{"compound": "Sn2GeSiO8", "space_group": "Cmmm", "method": "DD-RSH-CAM+SOC", "calculated minimum direct band gap [eV]": 5.051}
{"compound": "B20 RuGe", "space_group": "P213", "method": "B3PW91", "remark": "doubtful", "calculated minimum direct band gap [eV]": 1.105, "expt.": "band gap = 0.15 eV (B20 cubic, ceramic, electrical resistivity)"}
{"compound": "tetragonal perovskite KNbO3", "system": "-1.5% uniaxial deformation along [001]", "method": "HSE06", "calculated minimum direct band gap [eV]": 3.862}
{"compound": "ordered Mg0.25Cd0.5Hg0.25Se", "space_group": "P3m1, No. 156", "system": "using the MgCd2HgS4 cell parameters", "method": "r²SCAN+D3(BJ)", "calculated minimum direct band gap [eV]": 1.009}
{"compound": "NbIrSi", "space_group": "F-43m, No. 216", "method": "PBE0+SOC", "calculated minimum direct band gap [eV]": 2.288, "GH [GPa]": 100.5, "Hill-averaged Young's modulus [GPa]": 262.7, "elastic stiffness c11 [GPa]": 331.3, "elastic stiffness c12 [GPa]": 175.3, "elastic stiffness c44 [GPa]": 119.0}
{"compound": "IBr", "space_group": "P21/c", "system": "on the lattice of ICl", "method": "DD-PBE0", "calculated minimum direct band gap [eV]": 1.983}
{"compound": "MgWN2", "space_group": "P6_3mc, No. 186", "method": "HSE06", "calculated minimum direct band gap [eV]": 1.987, "harmonic mean of the directional hole effective masses [m₀]": 0.536}
{"compound": "Tl2SCl4IBr", "space_group": "I4mm, No. 107", "system": "using the Cs2SCl4IBr cell parameters", "method": "LDA", "remark": "doubtful: it relaxed to a cell whose proportions differ from the given one's by over 8%", "calculated minimum direct band gap [eV]": 0.898}
{"compound": "wurtzite BP", "space_group": "P63mc", "system": "-2.4% uniaxial strain along [0001]", "method": "QSGW", "calculated minimum direct band gap [eV]": 3.824, "expt.": "BP (F-43m): smallest direct gap = 4.25 eV (film, photo- and electroreflectance)"}
{"compound": "Bi3AsSe6", "space_group": "R3m, No. 160", "system": "biaxial ε∥ = +1%, (0001) plane", "method": "HSE06+D3(BJ)", "calculated minimum direct band gap [eV]": 0.495}
{"compound": "CsSnI3", "space_group": "I4/mcm", "method": "HSE06", "calculated minimum direct band gap [eV]": 0.886}
{"compound": "zinc-blende Si0.5Ge0.5", "system": "biaxial ε∥ = -1%, (110) plane", "method": "SOGGA11-X", "calculated minimum direct band gap [eV]": 4.306}
{"compound": "ordered In0.75Al0.25Sb0.75As0.25", "space_group": "Cm, No. 8", "system": "-1% uniaxial deformation along [100]", "method": "LDA", "remark": "doubtful: the gap is so narrow that the bands may be crossed or inverted", "calculated minimum direct band gap [eV]": 0.031}
{"compound": "Pd2Cl5F3", "space_group": "Cm", "system": "-3.6% biaxial strain in the (001) plane, other dimensions held", "method": "PBE0", "remark": "doubtful", "calculated minimum direct band gap [eV]": 2.012}
{"compound": "Cu2MgSiS4", "space_group": "I-42m", "system": "on the lattice of Cu2CdSiS4", "method": "r2SCAN", "calculated minimum direct band gap [eV]": 1.983, "expt.": "unstrained Cu2MgSiS4 (orthorhombic, Pmn21): band gap = 3.2 eV"}
{"compound": "Rb2SrSnTe4", "space_group": "I-42m", "method": "HSE06", "calculated minimum direct band gap [eV]": 2.017}
{"compound": "ordered Ta0.75Nb0.25CoGe", "space_group": "P-43m, No. 215", "system": "+0.5% uniaxial deformation along [110]", "method": "HSE06", "calculated minimum direct band gap [eV]": 1.992, "strain-induced change in total energy [meV/atom]": 0.351, "applied uniaxial stress (σ > 0 for tension) [GPa]": 1.500}
{"compound": "Ge4RuP4", "space_group": "P1, No. 1", "system": "biaxial ε∥ = -3%, (001) plane", "method": "HSE06", "calculated minimum direct band gap [eV]": 1.952, "strain-induced change in total energy [meV/atom]": 25.32, "average in-plane normal stress (+ tensile, − compressive) [GPa]": -7.781}
{"compound": "Be2CdZn2S5", "space_group": "R3m, No. 160", "method": "HSE06", "calculated minimum direct band gap [eV]": 3.243}
{"compound": "Th3P4", "space_group": "R-3m, No. 166", "method": "HSE06", "calculated minimum direct band gap [eV]": 0.161, "expt.": "Th3P4 (I-43d): band gap = 0.44 eV (experimental value quoted from Schoenes et al.)"}
{"compound": "In2PbBr2I2", "space_group": "C2/m", "system": "+0.8% biaxial strain in the (100) plane", "method": "M05", "calculated minimum direct band gap [eV]": 3.126}
{"compound": "InGaAlN3", "space_group": "Cm, No. 8", "method": "HSE06", "calculated minimum direct band gap [eV]": 2.444}
{"compound": "keutschite (AgCu2AsS4)", "method": "HSE06", "calculated minimum direct band gap [eV]": 1.454, "harmonic mean of the directional hole effective masses [m₀]": 0.388}
{"compound": "ordered In0.2Ga0.8N", "space_group": "I-4, No. 82", "method": "HISS+SOC", "calculated minimum direct band gap [eV]": 3.128, "expt.": "In0.2Ga0.8N (alloy, P63mc): band gap = 2.58 eV (film, 51 nm, band-edge photoluminescence peak)"}